Computed values

| Crystal | Symmetry | System | experimental value | Theory | Mean atomic volume [Å³ per atom] |
|---|---|---|---|---|---|
| luzonite Ga3AlAs4 | P-43m | +1.2% biaxial strain in the (001) plane | - | RPBE+D4 | 23 |
| zinc-blende GaN | F-43m | - | GaN (P63mc): volume 11.52 Å³/atom (diffraction) | DFT-LDA | 11 |
| Hg2ZnS2Se | Imm2 | - | - | Stillinger-Weber (force field) | 24 |
| ZrTi3O8 | P-4m2 | - | - | DFT-LDA | 12 |
| costibite CoSbS | Pmn2_1 | biaxially strained by -2% in the (100) plane | unstrained CoSbS (Pmn21): volume 17.15 Å³/atom (diffraction) | optB88-vdW | 17 |
| Ta2Si3C3Sn2 | R3m | - | - | DFT-LDA | 15 |
| Zn2MgSe3 | Imm2 | uniaxial strain ε = +4.5% along [001] | - | DFT (PBEsol) | 24 |
| TiSiO4 | Pmma | biaxially strained by +0.75% in the (001) plane | - | PET-OMat-S (machine-learned potential) | 21 |
| cubic perovskite PbKCl3 | - | - | - | PET-OMAD-S (machine-learned potential) | 35 |
| SiSn | P6_3/mmc | - | - | GFN1-xTB (tight binding) | 19 |
| high-temperature clinoenstatite (MgSiO3) | - | - | MgSiO3 (Pbca): volume 10.41 Å³/atom (diffraction) | MACE-MPA-0 (machine-learned potential) | 11 |
| TiZr2N3 | P2_1/m | - | - | PET-MAD-S 1.6 (machine-learned potential) | 11 |
| In4As3Sb | P3m1 | - | - | PET-OMat-S (machine-learned potential) | 31 |
| WTiO5 | Amm2 | - | - | r2SCAN meta-GGA | 13 |
| Al2Ni9Nb | P4/mmm | - | - | PET-OMat-S (machine-learned potential) | 12 |
| Al3Ga3As5Sb | P3m1 | biaxially strained by +1.5% in the (10-10) plane | - | DFT (PBE) | 25 |
| Ni | Fm-3m | - | volume 10.94 Å³/atom (diffraction) | DFT (PBE) | 11 |
| InAlSbAs | Pmm2 | - | - | optB88-vdW | 30 |
| TiZrSr2O6 | P4/mmm | at p = 4 GPa | - | DFT (PBEsol) | 13 |
| SiC | Imm2 | - | SiC (R3m): volume 10.36 Å³/atom (diffraction) | PET-OMAD-S (machine-learned potential) | 11 |
| MgEuPdIn3 | P21/m | - | - | PBE+U | 25 |
| AlYSe3 | P6_3/mmc | - | - | PET-OMat-S+D3(BJ) (machine-learned potential) | 25 |
| GeSiO4 | Fmmm | at p = 12 GPa | - | r2SCAN meta-GGA | 18 |
| Pb2HfTiO6 | P4/mmm | started as Pmmm | - | r2SCAN meta-GGA | 13 |